With DFT (r2SCAN), we obtain for kesterite Ag2ZnSnS4 a volume of 23 Å³/atom.
With MACE-MPA-0+D3(BJ) (machine-learned potential), we obtain for Zr3SiO8 (Amm2) a volume of 11 Å³/atom.
With MEAM (force field), we obtain for Fe2Co3Ni3 (Pmmm) a volume of 11 Å³/atom.
Calculations on CoSb6Te2 (#189) with DFT (LDA) yield a volume of 25 Å³/atom.
With SevenNet-l3i5 (machine-learned potential), we obtain for Hf4CN3 (#47) a volume of 12 Å³/atom.
With PET-MAD-S 1.6 (machine-learned potential), we obtain for InAl2PAs2 (Imm2) a volume of 24 Å³/atom.
Calculations on ordered Ge1.5Sn1.5N4 (#5) with DFT-PBE yield a volume of 14 Å³/atom.
Calculations on EuMgSi (Pnma) with PBE+U yield a volume of 25 Å³/atom.
With PET-OMat-S (machine-learned potential), we obtain for LaLuAl2O6 (#123) (at 4.5 GPa) a volume of 10 Å³/atom.
Calculations on wurtzite ZnSe with DFT-PBEsol yield a volume of 22 Å³/atom. In experiments on ZnSe (P63mc), the volume is 22.39 Å³/atom (diffraction).
Calculations on TaMoN (P4/nmm) with DFT-PBE yield a volume of 12 Å³/atom. In the lab, it shows a volume of 12.34 Å³/atom (diffraction).
With PET-OMat-S+D3(BJ) (machine-learned potential), we obtain for BeBr2 (#72) (ε_[001] = -3.6%, uniaxial) a volume of 26 Å³/atom. In experiments on unstrained BeBr2 (Ibam), the volume is 26.77 Å³/atom (diffraction).